Computed values

Calculations on InLuY₂Mg₂ in P3̄m1, trigonal ((0001)-plane biaxial strain: +1.5%) with OFR2 yield a volume of 26 Å³ per atom.
With MACE-MPA-0 (machine-learned potential), we obtain for LuBaO₆I in P312, trigonal ((0001)-plane biaxial strain: +3%) a volume of 18 Å³ per atom.
Calculations on Al₂S₂Se in C2/m, monoclinic with r²SCAN+D3(BJ) yield a volume of 21 Å³ per atom.
Calculations on Lu2BiPO6 in R3m with GGA-PBEsol (remark: doubtful: two programs disagree under PBEsol) yield a volume of 16 Å³ per atom.
Calculations on PdTiZr in P4/nmm, tetragonal with HSE yield a volume of 18 Å³ per atom.
With HSE12s, we obtain for Ga₄Pt₂Sc in R3̄m, rhombohedral a volume of 17 Å³ per atom.
As measured, unstrained HfN (Fm-3m) has a volume of 11.53 Å³/atom (diffraction). Calculations on B1 HfN ([111] axis strained uniaxially by +1.6%) with GGA-PBEsol yield a volume of 11 Å³ per atom.
With SevenNet-0 (machine-learned potential), we obtain for V₂TaC₂ in R3̄m, rhombohedral a volume of 11 Å³ per atom.
In experiments on InAgTe2 (I-42d), the volume is 33.02 Å³/atom (diffraction). With HSE, we obtain for InAgTe₂ in C2/m, monoclinic a volume of 27 Å³ per atom.
Calculations on ScYCSe in P6̄m2, hexagonal with MS1 yield a volume of 19 Å³ per atom.
With PET-OMat-S (machine-learned potential), we obtain for CrBi₂CuO₆ in C2/m, monoclinic (remark: doubtful: it relaxed to a cell whose proportions differ from the given one's by over 8%) a volume of 13 Å³ per atom.
Calculations on Hg₂Cd₂MgSe₅ in I4̄m2, tetragonal ([110] axis strained uniaxially by -1.2%) with r²SCAN yield a volume of 29 Å³ per atom.
Calculations on CoCN₂ in P6₃/mmc, hexagonal with r²SCAN yield a volume of 9 Å³ per atom.
With PET-OMat-S (machine-learned potential), we obtain for YSc2Al3N6 in P-3m1 a volume of 10 Å³ per atom.
With BEEF-vdW, we obtain for Y4AsP2Se in P2/m (-0.75% biaxial strain in the (001) plane) a volume of 23 Å³ per atom.
With optB88-vdW, we obtain for CoLa₃Sb in Pm3̄m, cubic a volume of 29 Å³ per atom.
Calculations on VTa₅ in P3̄m1, trigonal with SevenNet-0 (machine-learned potential) yield a volume of 18 Å³ per atom.
Calculations on LaInRb₂I₆ in R3, rhombohedral (at 1 gigapascals) with DFT-LDA yield a volume of 42 Å³ per atom.
With r²SCAN, we obtain for PbBaSSe in R3m, rhombohedral a volume of 31 Å³ per atom.
With PET-MAD-S 1.6 (machine-learned potential), we obtain for Zn₂Au₂YSr in C2/m, monoclinic a volume of 23 Å³ per atom.
Calculations on Pb5SnSe3Te3 in P3m1 with GGA-PBEsol yield a volume of 30 Å³ per atom.
Calculations on BiAgSF₂ in Cmcm, orthorhombic with HSE yield a volume of 20 Å³ per atom.
Calculations on ordered PbGe₀.₂₅Sn₀.₇₅ in P4̄3m, cubic with r²SCAN+rVV10 yield a volume of 36 Å³ per atom.
Calculations on Al₃B₂As₅ in R3m, rhombohedral ((101̄0)-plane biaxial strain: +2.4%) with HSE yield a volume of 20 Å³ per atom.